Calculated properties

crystal & symmetry & system & functional & bulk modulus K [GPa] & measured \\
\hline
BeGa$_2$O$_4$ (beryllium gallium oxide) & #6 & - & r2SCAN & 146 & - \\
Co$_7$Ta$_6$ μ phase & - & - & PBE & 233 & - \\
SrV$_2$O$_6$ (strontium vanadium oxide) & #12 & - & r2SCAN+rVV10 & 43 & - \\
ordered Sr$_{0.5}$Ca$_{0.5}$S & #166 & - & r2SCAN+rVV10 & 58 & - \\
LiPd$_2$Zn intermetallic & #225 & spin polarization neglected & r2SCAN & 125 & - \\
W$_2$IrB$_2$ (tungsten iridium boride) & #71 & - & r2SCAN & 355 & - \\
RbFe3Ni2As2 & R-3m & - & r2SCAN & 66 & - \\
BNNb$_2$ & #63 & - & r2SCAN & 299 & - \\
Hf$_2$FeCo$_3$Si$_4$ (hafnium iron cobalt silicide) & #115 & - & r2SCAN & 205 & - \\
quadruple perovskite CaCu$_3$O$_{12}$V$_4$ & - & - & r2SCAN & 237 & - \\
B$_2$CV$_2$ & #166 & - & r2SCAN & 291 & - \\
HgThTe (mercury thorium telluride) & #129 & - & r2SCAN+rVV10 & 79 & - \\
Li$_2$ZrN$_2$ (lithium zirconium nitride) & #164 & - & r2SCAN+rVV10 & 146 & - \\
NaAgMoO$_4$ (sodium silver molybdenum oxide) & #63 & - & r2SCAN & 50 & - \\
La$_2$In$_3$ intermetallic & #127 & - & r2SCAN & 54 & - \\
Ce$_3$Sn intermetallic & #221 & - & r2SCAN & 38 & - \\
RbFe$_2$Pd$_2$As$_2$ (rubidium iron palladium arsenide) & #12 & - & r2SCAN & 60 & - \\
KSnBi intermetallic & #186 & - & r2SCAN+rVV10 & 23 & - \\
HoScO2Cl2 & Pmmn & - & r2SCAN+rVV10 & 44 & - \\
PbSeTe$_3$Zr$_5$ & #156 & - & r2SCAN & 100 & - \\
LaAl$_3$ intermetallic & #221 & - & r2SCAN & 66 & LaAl3 (P63/mmc): bulk modulus 63 GPa (high-pressure equation of state) \\
Be3BC & R-3m & - & r2SCAN & 199 & - \\
Cl$_2$O$_5$Rh$_2$Sr$_3$ & #139 & - & r2SCAN & 81 & - \\
Li5SrYbBi3 & I4mm & - & r2SCAN+rVV10 & 34 & - \\
TiTaO$_4$ (titanium tantalum oxide) & #65 & - & PBE & 205 & - \\
K$_2$Hg$_3$Se$_4$ (potassium mercury selenide) & #60 & - & r2SCAN+rVV10 & 27 & - \\
K$_2$PtC$_2$ (potassium platinum carbide) & #194 & - & r2SCAN & 45 & - \\
CeRhPt2 & P3121 & - & r2SCAN & 188 & - \\
AuCd$_4$ intermetallic & #164 & - & r2SCAN & 49 & - \\
TaZnAl intermetallic & #91 & - & r2SCAN & 168 & - \\
Pt2Si & I4/mmm & - & PBE & 207 & - \\
ZrPdP (zirconium palladium phosphide) & #62 & - & r2SCAN & 176 & - \\